VScSi (space group P4/nmm, no. 129)
functional: r2SCAN+rVV10
atomic volume: 16.5 Å^3/atom

CdBeGe2P4 (space group I-4, no. 82)
functional: r2SCAN+rVV10
atomic volume: 19.7 Å^3/atom

SrCu2GeSe4 (space group P3121)
functional: DFT (r2SCAN)
atomic volume: 24.1 Å^3/atom

Zn15Rh2La2 (space group R-3m, no. 166)
functional: DFT (r2SCAN)
atomic volume: 16.2 Å^3/atom

Mg2Ca2As2O (space group I4/mmm, no. 139)
functional: hybrid DFT (HSE06)
atomic volume: 19.0 Å^3/atom

MnDy2SbO7 (space group Imma, no. 74)
functional: r2SCAN+U
atomic volume: 12.1 Å^3/atom

α-MoB2 (space group P6/mmm)
functional: DFT (r2SCAN)
atomic volume: 8.7 Å^3/atom
experiment: volume 8.36 Å³/atom (diffraction)

Bi16TiMg7Ca16 (space group P1, no. 1)
functional: r2SCAN+rVV10
atomic volume: 30.9 Å^3/atom